SevenNet-l3i5 (machine-learned potential) predicts that Sc5Hf3C8 (space group No. 166) has an atomic volume of 12.7 Å3/atom. DFT (r2SCAN) predicts that CrCdO6I (space group P-31m) has an atomic volume of 12.6 Å3/atom. DFT (r2SCAN) predicts that Ga2AlN2P (space group P3m1) has an atomic volume of 13.8 Å3/atom. DFT (PBEsol) gives Zr4RhPdP2 (space group No. 6) an atomic volume of 17.6 Å3/atom. rVV10 gives C8H16N2O8S2 (space group P-1) (remark: doubtful: the cell isn't fully relaxed) an atomic volume of 9.0 Å3/atom. In the lab, C8H16N2O8S2 (P-1) shows a volume of 9.32 Å³/atom (295 K, diffraction). DFT (r2SCAN) gives KAlSe2 (space group I4/mcm) (-2.4% biaxial strain in the (001) plane) an atomic volume of 25.1 Å3/atom. WC predicts that MnAl6Sn2 (space group P-62m) has an atomic volume of 18.2 Å3/atom. SevenNet-0 (machine-learned potential) gives BaNi2Ga5 (space group No. 71) an atomic volume of 18.7 Å3/atom. Stillinger-Weber (force field) gives Cd2Zn4Se3Te3 (space group P3m1) an atomic volume of 27.1 Å3/atom. SevenNet-l3i5 (machine-learned potential) predicts that Na2Zn2BiAs (space group No. 115) has an atomic volume of 24.5 Å3/atom. DFT (r2SCAN) predicts that Y3C2 (space group No. 166) has an atomic volume of 21.5 Å3/atom. PET-MAD-S 1.6 (machine-learned potential) gives In2Ga2P3As (space group No. 6) an atomic volume of 23.6 Å3/atom.